First-principles data

Crystal & Space group & Case & Theory & Remark & Result & experimental value \\
\hline
monoclinic InGaAlP$_{3}$ & #8 & - & PET-MAD-S 1.6 (machine-learned potential) & - & volume 22.0 Å³ per atom & - \\
cubic CsBiO$_{3}$ & #221 & - & BLYP & without LO-TO splitting & highest Γ-point phonon frequency 275 cm^-1 & - \\
monoclinic CaHfTa$_{2}$O$_{8}$ & #3 & uniaxial strain ε = -1.6% along [001] & PBE & - & unit cell dimension a 5.004 Å; lattice parameter b 5.865 Å; c lattice constant 5.181 Å; volumetric mass density 7.741 g/cm^3; mean NN distance 1.981 Å; minimum first-shell distance around Ta 1.894 Å & - \\
orthorhombic CoCu & #74 & - & WC & doubtful: it includes the strain energy of another functional's geometry & ΔE vs. R$\bar{3}$m order 15.61 meV per atom & - \\
VSnSe4 & P-3m1 & - & LDA & doubtful: it includes the strain energy of another functional's geometry & formation energy -0.45 eV per atom & - \\
trigonal Ga$_{2}$AlPAs$_{2}$ & #156 & under biaxial strain of -1.5% in the (11$\bar{2}$0) plane & HSE06@PBE & - & calculated VBM–CBM gap 1.72 eV & - \\
diamond cubic Si & - & - & GW (G0W0 from PBE) & - & calculated VBM–CBM gap 1.11 eV & band gap = 1.12 eV (diamond structure) \\
rock-salt ZrC & #225 & - & PBE & - & DOS within ~0.2 eV of E$_{F}$ 0.153 states/eV per atom; Fermi velocity averaged over the Fermi surface 5.615 10⁵ m/s & - \\
tetragonal Ca$_{2}$TiSiO$_{6}$ & #123 & uniaxial strain ε = -1.5% along [001] & rigid-ion Morse (force field) & - & volume 10.4 Å³ per atom & unstrained Ca2TiSiO6 (Fm-3m): volume = 10.17 Å³/atom (diffraction) \\
orthorhombic HfZrO$_{4}$ & #59 & - & PBE0@PBE & - & calculated min. direct gap 7.000 eV & - \\
CoFe2VO6 & P-1 & - & PBE+U & - & volume 10.2 Å³ per atom & - \\
chalcopyrite CuGaSe2 & I-42d & at 3 GPa & PET-OMat-S (machine-learned potential) & - & volume 21.6 Å³ per atom & CuGaSe2 (I-42d) at ambient pressure: volume = 21.76 Å³/atom (293 K, diffraction) \\